1. Fe2CoPt3Rh2 (space group Pmm2): PBE DOS near E_F (about ±0.4 eV) 1.000 states/eV per atom, near-E_F spin polarization -9.30 %, largest on-site spin moment 3.083 μ_B
2. Sr2HfTaO6 (space group P4/mmm), superlattice with 1/1 periodicity: r2SCAN DOS near E_F (about ±0.4 eV) 0.182 states/eV per atom
3. FePt2Cu (space group P4/mmm): PBEsol (remark: not the ground state) DOS near E_F (about ±0.4 eV) 0.762 states/eV per atom, near-E_F spin polarization -52.90 %, largest on-site spin moment 3.253 μ_B
4. ZrTiGe2 (space group Pmn21): r2SCAN DOS near E_F (about ±0.4 eV) 0.368 states/eV per atom
5. HfTiN2 (space group C2/m): r2SCAN+rVV10 DOS near E_F (about ±0.4 eV) 0.377 states/eV per atom
6. face-centered cubic cobalt: PBEsol DOS near E_F (about ±0.4 eV) 1.109 states/eV per atom, near-E_F spin polarization -70.31 %, largest on-site spin moment 1.731 μ_B; vs measured: Co (cubic close-packed (fcc), nanocrystalline, Fm-3m): ordered moment 1.8 μB (film, 21.6 nm, for Co, 300 K, SQUID magnetometry)
7. V3Mn3SnPb (space group P3m1), superlattice with 2/2 periodicity: PBEsol DOS near E_F (about ±0.4 eV) 0.871 states/eV per atom, near-E_F spin polarization 17.84 %, largest on-site spin moment 1.372 μ_B
8. BaPd2As2 (space group C2/m): PBEsol DOS near E_F (about ±0.4 eV) 0.474 states/eV per atom
9. Sn2CSi (space group P-4m2): LDA DOS near E_F (about ±0.4 eV) 0.141 states/eV per atom
10. rutile tungsten dioxide: PBE DOS near E_F (about ±0.4 eV) 0.285 states/eV per atom
11. AuCuSn (space group I4/mmm): LAK DOS near E_F (about ±0.4 eV) 0.285 states/eV per atom
12. Zr2Ti2NbWN6 (space group P3m1), 2 + 2 superlattice: PBEsol DOS near E_F (about ±0.4 eV) 0.425 states/eV per atom